Computed values

Calculations on GdO5SiTi in Pbam with r²SCAN+U yield an atomic volume of 11.0 Å³ per atom.

Calculations on Ga3Ir2La3O12 in Ia-3d with r²SCAN yield an atomic volume of 13.0 Å³ per atom.

With r²SCAN, we obtain for Nb2Ni6P11Re4S2 in R3m an atomic volume of 14.2 Å³ per atom.

With HSE, we obtain for CrMoO9V4 in P-3 an atomic volume of 10.2 Å³ per atom.

With B3LYP, we obtain for Bi5GaSi6O21 in P1 an atomic volume of 14.4 Å³ per atom.

Calculations on Ni2O8Si2Ti in C2/m with r²SCAN+U yield an atomic volume of 9.8 Å³ per atom.

Calculations on C38Nb18ScV18Y in R-3 with r²SCAN yield an atomic volume of 10.3 Å³ per atom.

With r²SCAN+rVV10, we obtain for Ge2I2Te in R-3m an atomic volume of 31.9 Å³ per atom.

With r²SCAN, we obtain for Cd2Os2Ti3 in I4/mmm an atomic volume of 16.7 Å³ per atom.

Calculations on distorted rutile molybdenum(IV) oxide with r²SCAN+rVV10 yield an atomic volume of 10.9 Å³ per atom. As measured, it has a volume of 10.83 Å³/atom (diffraction).

Calculations on CmIn31As32 in P-43m with r²SCAN+rVV10 yield an atomic volume of 28.4 Å³ per atom.

Calculations on O12Ru3Sr2 in I41/a with r²SCAN yield an atomic volume of 15.7 Å³ per atom.